DFT results

PBE+D3 run on alpha-CuN3 finished: formation energy from the elements = 0.61 eV/atom; vs experiment: formation enthalpy 66.7 kcal/mol, or 0.723 eV/atom (298 K, azide)
vdW-DF-cx run on delafossite LaCuO2 [R-3m] (remark: without LO-TO splitting) finished: highest phonon wavenumber at q = 0 (without LO–TO splitting) = 641 cm-1; vs experiment: highest zone-centre phonon 652 cm⁻¹ (3-layer polytype, powder, Raman)
DFT-PBE run on ferroelectric LiNbO3 [R3c] finished: static dielectric constant ε0 = 36.6; vs experiment: static permittivity 28 (single crystal, 298 K, component along modulating field)
AM05 run on cubic GdRh2 [Fd-3m] finished: formation energy from the elements = -0.69 eV/atom; vs experiment: formation enthalpy -0.6778 eV/atom (powder, direct synthesis calorimetry)
B3LYP run on trigonal CsTa3O6(SeO3)2 [P-3m1] finished: computed smallest direct band-gap energy Eg,dir = 4.44 eV
DFT-PBEsol run on chalcopyrite CuGaS2 [I-42d], on the r2SCAN structure (remark: on the structure from r²SCAN, of the electrons alone, at long wavelengths) finished: real part of the refractive index = 2.95, birefringence δ = 0.00327; vs experiment: refractive index 2.67 (chalcopyrite), size of the birefringence 0.0057 (ne < no)
r2SCAN+rVV10 run on zircon-type LuVO4 [I41/amd] (remark: without LO-TO splitting) finished: highest phonon wavenumber at q = 0 (without LO–TO splitting) = 929 cm-1; vs experiment: highest zone-centre phonon 901 cm⁻¹ (Raman)
DFT-r2SCAN run on fluorite CdF2 finished: sound velocity, longitudinal = 4.99 km/s, shear sound velocity = 2.33 km/s, T_Debye = 326 K; vs experiment: longitudinal speed of sound 4.829 km/s (fluorite, 295 K, Hill average of single-crystal constants, ultrasonic pulse), transverse speed of sound 2.26 km/s (fluorite, 295 K, Hill average of single-crystal constants, ultrasonic pulse), Debye temperature 317 K (CaF2 type, 298 K, diffraction, X-ray Debye-Waller factors)
DFT-HSE06 run on Y-124 (Ba2YCu4O8) finished: formation energy from the elements = -1.72 eV/atom
DFT (LDA) run on cubic SrF2 [Fm-3m] finished: bulk elastic modulus = 85 GPa; vs experiment: bulk modulus 69.44 GPa (fluorite, 295 K, isothermal, ultrasonic pulse)
BLYP run on tetragonal KAg2PS4 [I-42m] finished: a-axis lattice constant = 6.695 Å, unit cell dimension c = 9.078 Å; vs experiment: a = 6.598, c = 8.155 Å (single crystal, 293 K, single-crystal X-ray diffraction)
DFT-PBE run on wulfenite (PbMoO4) [I41/a] finished: a-axis lattice constant = 5.510 Å, unit cell dimension c = 12.313 Å; vs experiment: a = 5.435, c = 12.11 Å (wulfenite)